Calculated properties

Within GGA-PBEsol, ZrTi₂N₃ in I4/mmm (biaxially strained by -1% in the (001) plane) is found to have an average volume per atom of 10.1 Å3/atom.
Within LDA, wurtzite GaN is found to have an average volume per atom of 11.5 Å3/atom. In the lab, GaN (P63mc) shows a volume of 11.52 Å³/atom (diffraction).
Sr₂HfTiO₆ in I4/m was studied in MACE-MPA-0 (machine-learned potential), where its average volume per atom equals 13.1 Å3/atom.
Within r²SCAN, Hf2TiGeO8 in P2 is found to have an average volume per atom of 12.4 Å3/atom.